DFT results

compound	symmetry	observed	functional	remark	formation energy from the elements [eV per atom]
Ca$_2$ZnN$_2$	I4/mmm	formation enthalpy = -378.9 kJ/mol (powder, high-temperature oxide melt drop solution calorimetry)	PBE+D3(BJ)	doubtful: it includes the strain energy of another functional's geometry	-0.84